First-principles data

Sn2O3 [R-3], S on O's site; r2SCAN+rVV10 with HSE06 band edges; classical barrier for nonradiative hole capture in charge state -2 0.31 eV
NaAgZnF4 [Imma], interstitial H; r2SCAN with HSE06 band edges; (+1/0) thermodynamic transition level below the conduction band edge 0.92 eV
tetragonal SrMnNiP<sub>2</sub> [I-4m2, No. 119]; r2SCAN + SOC; magnetocrystalline anisotropy K 0.35 MJ/m³; magnetocrystalline anisotropy energy 0.20 meV per magnetic atom; magnetocrystalline anisotropy field μ₀H_A 2.3 T; magnetic hardness parameter 1.71; theoretical maximum energy product 30 kJ/m³
tetragonal Ti<sub>2</sub>Mn<sub>2</sub>RhIrSi<sub>2</sub> [P-4m2, No. 115], 193Ir Mössbauer spectrum; r2SCAN; QS(Ir) -0.09 mm/s; electric field gradient (EFG) V<sub>zz</sub> at iridium nuclei -0.57 ×10²¹ V/m²; η of the EFG at Ir 0.00
orthorhombic barium fluoride [Pnma, No. 62], La substitutional on Ba (LaBa), in the growth that favours it most; r2SCAN with HSE06 band edges (remark: further charges may be stable); charge-state +1 formation energy (E<sub>F</sub> at the VB maximum) -6.90 eV
monoclinic CuRuTaO<sub>6</sub> [Pc, No. 7]; r2SCAN; energy width of the spin-wave spectrum 129 meV; min. magnon speed 16 km/s
Sc4IrBi [P21/m]; r2SCAN; electric field gradient (EFG) V<sub>zz</sub> at iridium nuclei -10.4 ×10²¹ V/m²; η of the EFG at Ir 0.01; magnitude of the Ir quadrupole coupling constant 204 MHz; Ir NQR frequency ν<sub>NQR</sub> (highest line) 102 MHz
monoclinic Ba<sub>2</sub>Sc<sub>2</sub>(B<sub>2</sub>O<sub>5</sub>)(BO<sub>3</sub>)<sub>2</sub> [C2/c, No. 15], at 300 K; r2SCAN; κ<sub>ph</sub> 1.7 W/(m·K); lattice contribution to thermal conductivity in the isotopically pure limit 1.8 W/(m·K); phonon thermal conductivity κ<sub>ph</sub> in grains of size 100 nm 1.5 W/(m·K); phonon thermal diffusivity 0.79 mm²/s; C<sub>v</sub>-weighted anharmonic phonon linewidth as % of frequency 2.9
PbTe (110) on a CsCl (110) substrate; r2SCAN+rVV10 with HSE06 band edges (remark: this method missed its lab check); conduction-band offset (film minus the substrate) -3.80 eV
tetragonal BaZrN<sub>2</sub> [P4/nmm, No. 129], interstitial Zr (Zr<sub>i</sub>), in the growth that favours it most; r2SCAN with HSE06 band edges (remark: further charges may be stable); charge-state +3 formation energy (E<sub>F</sub> at the VB maximum) -1.99 eV; charge-state +2 formation energy (E<sub>F</sub> at the VB maximum) 0.04 eV; charge-state +1 formation energy (E<sub>F</sub> at the VB maximum) 2.08 eV
tetragonal CoNiPt<sub>4</sub> [P4/mmm, No. 123]; r2SCAN + SOC; magnetocrystalline anisotropy K -4.27 MJ/m³; magnetocrystalline anisotropy energy -1.1 meV per magnetic atom
orthorhombic YAgAu<sub>2</sub> [Pmmn, No. 59], 197Au Mössbauer spectrum; r2SCAN; QS(Au) 0.40 mm/s; electric field gradient (EFG) V<sub>zz</sub> at gold nuclei 3.72 ×10²¹ V/m²; η of the EFG at Au 0.27
tetragonal Nb<sub>4</sub>FeCo [I422, No. 97]; r2SCAN + SOC; magnetocrystalline anisotropy K 0.26 MJ/m³; magnetocrystalline anisotropy energy 0.076 meV per magnetic atom
Ni5PdPt6 [Cmmm]; r2SCAN + SOC; orbital moment μ<sub>L</sub> of Pd for spins parallel to the c axis 0.016 μ_B; μ<sub>orb</sub> of Pd (spins ∥ a) -0.017 μ_B
triclinic Ca<sub>2</sub>(Se<sub>2</sub>O<sub>5</sub>)(SeO<sub>3</sub>) [P-1, No. 2], holes in the valence band; HSE06 + SOC (remark: The holes are so heavy that they may hop rather than move in bands, which the calculation assumes); peak τ-scaled power factor σS²/τ at 600 K 11 ×10¹⁰ W/(m K² s)
KNa2CeCl8 [P2/m, monoclinic]; r2SCAN+rVV10 shifted to the HSE06 gap; direct optical absorption coefficient α at λ = 589 nm 25 per μm
Ti2VMn5B2 [P4/mbm]; r2SCAN + SOC; magnetocrystalline anisotropy K 0.34 MJ/m³; magnetocrystalline anisotropy energy 0.040 meV per magnetic atom; magnetocrystalline anisotropy field μ₀H_A 1.2 T; magnetic hardness parameter 0.95; theoretical maximum energy product 93 kJ/m³
monoclinic TiGeSi [C2/c, No. 15], dilute C substitutional on Si (CSi); r2SCAN; volume change ΔV -6.0 Å³ per solute atom
tetragonal La<sub>2</sub>IrIn [P4/mmm, No. 123]; r2SCAN; electric field gradient (EFG) V<sub>zz</sub> at iridium nuclei 7.16 ×10²¹ V/m²; η of the EFG at Ir 0.00
orthorhombic Ag<sub>2</sub>GeS<sub>3</sub> [Cmc2<sub>1</sub>, No. 36], on the r2SCAN structure; evGW0; calculated E<sub>gap</sub> 2.07 eV; vs measured: band gap = 1.98 eV (optical absorption edge)
orthorhombic Y<sub>2</sub>WO<sub>6</sub> (yttrium oxytungstate) [P2<sub>1</sub>2<sub>1</sub>2<sub>1</sub>, No. 19], interstitial W (W<sub>i</sub>), in the growth that favours it most; r2SCAN with HSE06 band edges (remark: further charges may be stable; From another starting structure this defect rearranged the whole cell, so a lower form exists, its energies are upper limits, and its levels may be wrong); charge-state +3 formation energy (E<sub>F</sub> at the VB maximum) -6.02 eV; charge-state +2 formation energy (E<sub>F</sub> at the VB maximum) -3.37 eV; charge-state +1 formation energy (E<sub>F</sub> at the VB maximum) 0.17 eV; charge-state 0 formation energy (E<sub>F</sub> at the VB maximum) 4.30 eV
Ti3Fe2Ru [P4/mmm]; r2SCAN + SOC; magnetocrystalline anisotropy K -0.13 MJ/m³; magnetocrystalline anisotropy energy -0.022 meV per magnetic atom
orthorhombic LiSi<sub>2</sub>N<sub>3</sub> [Cmc2<sub>1</sub>, No. 36]; r2SCAN; upper bound on the theoretical polarization switching field 64.2 MV/cm
WMoS4 [P-6m2]; HSE06 + SOC; undoped Seebeck coefficient at 600 K -92 μV/K; undoped Seebeck coefficient at 900 K -67 μV/K